| formula | space group | system | theory | result | experiment |
|---|---|---|---|---|---|
| Ba₂Nb₂O₇ | P1̄ | - | DFT (r2SCAN) | heat of formation -3.09 eV atom⁻¹ | - |
| Mg₂MnSnO₆ | R3 | - | DFT (r2SCAN) | magnetic moment 0.00 Bohr magnetons per atom | - |
| monoclinic YNbO₄ | - | - | hybrid DFT (HSE06) | κ_ph(300 K) along a from HSE06 Boltzmann transport calculations 5.29 W/mK; phononic thermal conductivity κ_ph parallel to the crystallographic b axis at 300 K from the BTE at the HSE06 level 3.78 W/mK; lattice part of the thermal conductivity parallel to c at 300 K (Boltzmann transport theory, HSE06 hybrid DFT) 5.35 W/mK; HSE06 BTE mean free path Λ_50 at 50% thermal conductivity accumulation at 300 K 12.4 nm; directionally averaged lattice thermal conductivity κ_L of the isotopically pure crystal at 300 K from the HSE06 phonon BTE 4.80 W/mK; four-phonon scattering rate normalized to the total rate for heat-carrying phonons at 300 K (BTE at the HSE06 level) 8.0 % | - |
| La₃AlO₆ | Cmc2₁ | - | r²SCANh | atomic volume 15.5 Å³ per atom | - |
| Ba₂ZnS₃ | Pnma | - | hybrid DFT (HSE06) | computed bandgap energy 2.91 eV | band gap = 3.18 eV (powder, optical absorption spectrum) |
| AgCd2AlSe4 | I-42m | temperature: 300, mass of: Cd, mass: 200.6 | Boltzmann equation in r²SCAN+rVV10, with Cd's mass set to 200.6 | directionally averaged κ_L at 300 K from the r2SCAN phonon BTE with one element's mass altered 1.55 W/mK; largest eigenvalue of κ_lat (r2SCAN, phonon BTE, T = 300 K, one element's mass altered) 1.59 W/mK; lattice thermal conductivity along the least conductive direction at 300 K (BTE, r2SCAN, one element's atomic mass modified) 1.53 W/mK; ratio of κ_ph along the most conductive direction to that along the least conductive at 300 K with one element assigned a different mass (Boltzmann transport, r²SCAN meta-GGA) 1.04; mean phonon thermal conductivity of the isotopically pure crystal at 300 K from the Boltzmann transport equation in r2SCAN, with the mass of one element altered 1.56 W/mK; mean fractional linewidth ⟨Γ/ω⟩ at T = 300 K from the phonon BTE (r2SCAN, one element assigned a different mass) 3.70 % | - |
| ScZr₃N₄ | R3̄m | spin-orbit: if heavy | DFT (r2SCAN) | logarithmically averaged phonon energy ħω_log 31.9 meV; intrinsic London penetration depth from r²SCAN, with any correction for spin-orbit coupling 38 nm; intrinsic coherence length ξ_0 (r²SCAN, SOC-corrected where applicable) 73 nm; relative spread of the superconducting gap over the Fermi surface (r2SCAN, with any SOC correction) 45 %; electron–phonon coupling constant times mean square phonon energy (r2SCAN, including any spin–orbit correction) 1167 meV² | - |
| In3VO6 | Ia-3 | - | DFT (r2SCAN) | theoretical density 6.57 g/cm³; signed distance to the hull of all other phases (positive above) 45 meV/atom; cohesive energy of the solid 4.90 eV atom⁻¹ | - |
| (1 0 1)-oriented CdSiBi₂ surface | I4̄2d | - | r²SCAN+rVV10 | surface energy γ 0.56 J/m2 | - |
| (112̄0)-oriented Fe₇Ni₂ surface | P3̄m1 | - | DFT (r2SCAN) | work function Φ 4.81 eV | - |
| ecandrewsite (ZnTiO₃) | - | - | perturbation theory (r²SCAN) | high-frequency dielectric constant used as input to AMSET 5.3 | - |
| MnNiP | Pnma | - | DFT (r2SCAN) | highest magnetic moment on any atom 3.45 Bohr magnetons; volume magnetization μ_0M 0.00 T; absolute value of the spin polarization at E_F 0.00 %; FM stabilisation energy against the most favourable competing order -60 meV per magnetic atom | - |
| CdAl4As4Se | R3m | - | DFT (r2SCAN) | max. principal κ_L (300 K, BTE, r2SCAN) 21.05 W/mK | - |
| Bi₁₇W₃O₃₄ | P1 | - | HSE06, on the structure from r²SCAN+U | electronic contribution to the dielectric constant 5.24 | - |
| GeSbTe₃ | R3m | - | r²SCAN+rVV10 | atomic volume 30.1 Å³ per atom | - |
| LuCuAsO | P4/nmm | (102) surface | DFT (r2SCAN) | work function Φ 4.46 eV | - |